Ru3Rh2Al5 (P4/mmm); DFT (r2SCAN) (remark: doubtful: the k-mesh, or the interpolation on it, may be too coarse); density of states at the Fermi level: 0.531 states/eV per atom
WC-type VN; DFT (LDA); density of states at the Fermi level: 0.148 states/eV per atom
monoclinic HfSeTe (No. 12), uniaxial strain ∥ [010]: -1%; PBE+D3(BJ); density of states at the Fermi level: 0.156 states/eV per atom; energy relative to the unstrained cell: 0.694 meV/atom; uniaxial stress, positive in tension: -0.774 GPa
GeSb (Fm-3m); LDA (VWN); density of states at the Fermi level: 0.540 states/eV per atom; mean Fermi velocity: 14.01 10⁵ m/s
ZrTiN2 (P4/mmm); DFT (r2SCAN); density of states at the Fermi level: 0.411 states/eV per atom; mean Fermi velocity: 7.450 10⁵ m/s; shear modulus (Hill average): 170.9 GPa; Young's modulus (Hill average): 423.8 GPa; elastic constant C11: 493.0 GPa; elastic constant C12: 190.2 GPa
hexagonal MnTe (manganese telluride) (No. 194), external pressure of 4 GPa; DFT (PBE); density of states at the Fermi level: 0.914 states/eV per atom; mean Fermi velocity: 3.738 10⁵ m/s; spin polarisation near the Fermi level: -31.99 %; largest spin moment on one atom: 3.509 μB [observed: MnTe (NiAs type, P63/mmc) at ambient pressure: ordered moment = 5 μB (for Mn)]
monoclinic FeNbSe₄ (iron niobium selenide) (No. 8), under biaxial strain of -0.5% in the (100) plane; DFT (r2SCAN); density of states at the Fermi level: 0.241 states/eV per atom
cubic Ca₂TiRuO₆ (calcium titanium ruthenium oxide) (No. 225); DFT (PBE); density of states at the Fermi level: 0.226 states/eV per atom; spin polarisation near the Fermi level: -89.93 %; largest spin moment on one atom: 1.050 μB
MoGeC2 (P63mc), at 6 GPa; AM05; density of states at the Fermi level: 0.218 states/eV per atom
cubic TiC (titanium carbide) (No. 225), same cell size and shape as VC; revPBE; density of states at the Fermi level: 0.140 states/eV per atom
simple cubic Bi (No. 221); DFT (PBE); density of states at the Fermi level: 0.583 states/eV per atom; shear modulus (Hill average): 18.51 GPa; Young's modulus (Hill average): 48.99 GPa; elastic constant C11: 120.3 GPa; elastic constant C12: 9.19 GPa; elastic constant C44: 6.92 GPa [observed: Bi (R-3m): shear modulus = 12.2 GPa (polycrystal, 298 K), Young's modulus = 31.9 GPa (293 K)]
Fe2Cu2InAl (P-6m2); WC; density of states at the Fermi level: 1.003 states/eV per atom; spin polarisation near the Fermi level: -64.61 %; largest spin moment on one atom: 2.275 μB
WTiO4 (Cmmm), -2% biaxial strain in the (010) plane; DFT (PBE); density of states at the Fermi level: 0.595 states/eV per atom; mean in-plane stress, positive in tension: -13.56 GPa
cubic intermetallic Ta₂MoGa (No. 225), same cell size and shape as Ta₂MoLi; DFT (PBE); density of states at the Fermi level: 1.322 states/eV per atom; mean Fermi velocity: 2.803 10⁵ m/s
NiAs-type RhBi (No. 194); PBEsol+SOC; density of states at the Fermi level: 0.763 states/eV per atom; mean Fermi velocity: 5.378 10⁵ m/s
rhombohedral Bi₂RuFeO₆ (bismuth ruthenium iron oxide) (No. 146), under biaxial strain of +1% in the (0001) plane; DFT (PBE); density of states at the Fermi level: 0.428 states/eV per atom; spin polarisation near the Fermi level: -99.70 %; largest spin moment on one atom: 3.811 μB
PbSi9 (C2); DFT (PBEsol); density of states at the Fermi level: 0.336 states/eV per atom
L10 NiFe, external pressure of 5 GPa; DFT (PBE); density of states at the Fermi level: 0.595 states/eV per atom; mean Fermi velocity: 4.805 10⁵ m/s; spin polarisation near the Fermi level: -24.53 %; largest spin moment on one atom: 2.513 μB [observed: NiFe (alloy, Fm-3m) at ambient pressure: ordered moment = 2.6 μB (for Fe, neutron diffuse scattering)]
CoRuSi2Ge2 (R-3m), on the lattice of CoNiSi2Ge2; DFT (PBE); density of states at the Fermi level: 0.522 states/eV per atom
trigonal Ti₄Al₂CO (No. 164); DFT (PBE); density of states at the Fermi level: 0.391 states/eV per atom
trigonal VO₂ (vanadium oxide) (No. 152); DFT (PBEsol); density of states at the Fermi level: 0.344 states/eV per atom; spin polarisation near the Fermi level: 98.65 %; largest spin moment on one atom: 1.126 μB
orthorhombic Nb₃CrN₄ (niobium chromium nitride) (No. 44), (010) biaxial strain, ε_∥ = -1.5%, ε_⊥ = 0; DFT (r2SCAN); density of states at the Fermi level: 0.329 states/eV per atom; energy relative to the unstrained cell: 11.61 meV/atom; mean in-plane stress, positive in tension: -12.56 GPa
trigonal intermetallic NiZnSn₂ (No. 164); DFT (LDA); density of states at the Fermi level: 0.367 states/eV per atom; mean Fermi velocity: 9.223 10⁵ m/s; shear modulus (Hill average): 46.76 GPa; Young's modulus (Hill average): 122.2 GPa; elastic constant C11: 159.2 GPa; elastic constant C12: 87.28 GPa
cubic SrNbO₃; WC (remark: doubtful: the k-mesh, or the interpolation on it, may be too coarse); density of states at the Fermi level: 0.253 states/eV per atom